First-principles data

In4BN2As3 (Cm) by DFT (PBEsol) → a 6.530 angstrom, lattice constant b 3.761 angstrom, unit-cell parameter c 16.28 angstrom, ρ_calc 6.058 g/cm3, mean distance to the closest neighbouring atom 2.174 angstrom, average distance from In to the nearest atom 2.304 angstrom
tetragonal Nb14VSn (P4/mmm, #123) by optB86b-vdW → mean density of states in a window of roughly ±0.4 eV centred on EF 1.182 states/eV per atom
hexagonal YbHg2 (P6/mmm, #191) by HSE03 → mean density of states in a window of roughly ±0.2 eV centred on EF 0.432 states/eV per atom, mean carrier speed at the Fermi energy 6.222 10⁵ m/s
rhombohedral Sr2FeAuO6 (R-3, #148) by MACE-MPA-0 (machine-learned potential) (remark: not the ground state) → mean atomic volume 13.0 Å³/atom
trigonal W3CrCN3 (P3m1, #156), neutral interstitial nitrogen (N_{i}), supercell of 32 atoms by vdW-DF-cx → mean density of states in a window of roughly ±0.4 eV centred on EF 0.458 states/eV per atom
Al3B2N5 (R3m), neutral N vacancy (site 5 of 5), 40-atom cell, from the pure elements by PET-OMat-S (machine-learned potential) → E_f 4.08 eV
monoclinic Sb2SeTe2 (C2/m, #12), 2D form, number of layers: 1 by HSE06+D3 → E_vac − E_CBM 4.31 eV
orthorhombic CaAuZn3 (1 1 0) (Cmcm, #63), 5.1 Å thick film by SevenNet-0 (machine-learned potential) → surface energy per unit area 0.62 J/m^2
hexagonal MoNi5 (10-10) (P-62m, #189), 3.8 Å thick film by HSE06 hybrid DFT → WF 4.84 eV
hexagonal CsMgI3 (10-10) (P63/mmc, #194), 7.0 Å thick film by HSE06 hybrid DFT → mean distance to the closest neighbouring atom 3.103 angstrom, z_max − z_min of the slab's atomic positions 4.545 angstrom, shortest interatomic contact 2.879 angstrom
rhombohedral HfNiSi (R-3m, #166), neutral nickel vacancy (VNi) (7-fold site), 36-atom supercell, elemental reference states by r2SCAN+rVV10 (remark: doubtful: it includes the strain energy of another functional's geometry) → E_f 1.61 eV
hexagonal Au2Bi3 (0001) (P63/mmc, #194), 6.7 Å thick film by DFT-LDA (remark: doubtful: it includes the strain energy of another functional's geometry) → surface energy per unit area 0.73 J/m^2
monoclinic ordered PbSnSe0.5TeS0.5 (Pm, #6) by DFT (PBEsol) → average distance d_avg from Te to the 6 nearest atoms 3.149 angstrom, average distance d_avg from S to the 6 nearest atoms 3.013 angstrom
monoclinic Ag4HgGe2S7 (Cc, #9) by DFT-LDA → enthalpy of formation -0.32 eV atom⁻¹
cotunnite HfO2 (Pnma, #62), sodium-on-hafnium substitution (NaHf), on 1 of 8 sublattice sites by DFT (PBEsol) → total spin moment per cell 2.995 Bohr magnetons, largest on-site spin moment 0.469 Bohr magnetons
orthorhombic MgNiSn2 (1 0 0) (Cmmm, #65), 6.9 Å thick film by DFT (PBEsol) (remark: doubtful) → mean density of states in a window of roughly ±0.2 eV centred on EF 0.614 states/eV per atom
BaPdGa (P213) by r2SCAN+SOC → mean density of states in a window of roughly ±0.4 eV centred on EF 0.641 states/eV per atom
BaMg2Ag4Zn (R-3m), (11-20) surface, 6.9 Å film by r2SCAN meta-GGA → WF 3.28 eV
β-Nb2C, boron-on-carbon substitution (BC) (site 1 of 2), doped with 8.33% boron by HISS → mean density of states in a window of roughly ±0.4 eV centred on EF 0.328 states/eV per atom
orthorhombic ordered In0.25Al0.75As0.5P0.5 (Pmm2, #25) by HSE06 hybrid DFT → calculated bandgap 2.00 eV
orthorhombic Ce2Si7 (Cmmm, #65), tin-on-silicon substitution (SnSi) (4-fold site), on 1 of 28 sublattice sites by r2SCAN meta-GGA → substitutional energy 0.84 eV
rhombohedral ordered Cd0.6Zn0.4S0.2Se0.8 (R3m, #160) by MACE-MPA-0+D3(BJ) (machine-learned potential) → K0 54 GPa
triclinic NaCuZr2F11 (P-1, #2), neutral fluorine vacancy (VF) (site 3 of 6), 30-atom supercell, elemental reference states by SevenNet-l3i5 (machine-learned potential) → E_f 3.10 eV
alpha-GeS, 2D form, number of layers: 1 by PBE0@PBE → ionization potential (IP) 5.85 eV [measured: GeS (orthorhombic (GeS-type, Pnma)): ionisation energy = 5.7 eV (photoemission)]
tetragonal Cu2Al (0 0 1) (I41/amd, #141), 16.7 Å thick film by r2SCAN+D3(BJ)-ATM → surface energy per unit area 1.86 J/m^2
monoclinic ordered Zr0.25Ti0.75Si0.875Ge0.125 (Cm, #8), neutral silicon vacancy (VSi) (site 4 of 5), 32-atom supercell, elemental reference states by r2SCAN+SOC (remark: doubtful: it includes the strain energy of another functional's geometry) → E_f 2.83 eV
ThCr2Si2-type BaRu2As2 (1 0 1) (I4/mmm, #139), 3.9 Å thick film by r2SCAN meta-GGA → mean distance to the closest neighbouring atom 2.589 angstrom, z_max − z_min of the slab's atomic positions 2.849 angstrom, shortest interatomic contact 2.345 angstrom
triclinic CsSnGaF6 (P1, #1), neutral fluorine vacancy (VF) (site 1 of 6), supercell of 27 atoms by DFT (PBEsol) (remark: doubtful: differences from other cells or methods may come from unequal k-meshes, smearings or other settings) → largest on-site spin moment 0.101 Bohr magnetons
orthorhombic HfTi2GeO8 (0 1 0) (Immm, #71), 9.7 Å thick film by HSE06 hybrid DFT → surface energy per unit area 1.08 J/m^2
tetragonal ordered Ge0.8Si0.2 (I41/amd, #141) by HSE06 hybrid DFT → enthalpy of formation 0.02 eV atom⁻¹
cubic NaBaHgSb (F-43m, #216), neutral sodium-on-barium antisite defect (NaBa), 32-atom supercell, elemental reference states by r2SCAN meta-GGA → E_f 1.94 eV
tetragonal Au4Al (0 0 1) (I4/m, #87), 9.5 Å thick film by r2SCAN meta-GGA → calculated bandgap 0.00 eV [measured: bulk Au4Al (cubic): band gap = 0 eV (metallic, no gap)]